Ho7Co6Sn23 (P-3m1): theory against experiment

Volume: calculated: r²SCAN 21.97 Å³/atom | experiment: 21.85 Å³/atom (diffraction)